Compound; Space group; Case; Method; Remark; Result; measured
alpha-quartz GeO2; P3221; -; PBEsol; -; volume 13.6 Å³ per atom; volume = 13.54 Å³/atom (298 K, diffraction)
Sb2SSeTe; R3m, rhombohedral; 2D sheet, 3-layer; LDA; -; cleavage energy 0.29 J/m²; -
Nb2AsP; Imm2; Te substituting for P, 1 in 9; PBE; -; "lattice constant a 3.415 Å; lattice constant b 3.448 Å; lattice constant c 11.66 Å; mean distance from the doped site to its 6 nearest neighbours 2.704 Å; change in volume per atom 1.811 %"; -
ordered Mg0.5Zn0.5Te; P3m1, trigonal; (11-20)-oriented surface, 4.4 Å slab; PBEsol; -; "mean distance to the nearest neighbour 2.606 Å; distance between the film's outermost nuclei 2.871 Å; shortest distance between two atoms 2.562 Å"; -
ferroelectric orthorhombic hafnia; -; neutral V_{O} (4-fold site), 24-atom simulation cell, Hf-rich chemical potentials; SCAN; doubtful: it includes the strain energy of another functional's geometry; formation energy 0.96 eV; -
ordered Hf0.5Zr0.5N; P-3m1, trigonal; vanadium substitutional on Hf, 1 in every 8 substituted; r²SCAN; -; "lattice constant a 3.141 Å; lattice constant c 10.89 Å; mean distance from the doped site to its 6 nearest neighbours 2.231 Å; change in volume per atom -1.349 %"; -
Ag2Na2OTe; Cmm2; (100) surface, 12.2 Å film; PBE; -; ionization potential 4.32 eV; -
ordered W0.5Mo0.5Te2; P-6m2, hexagonal; neutral Mo_{W}, 24-atom supercell, referenced to the pure elements; r²SCAN; doubtful: it includes the strain energy of another functional's geometry; formation energy -0.68 eV; -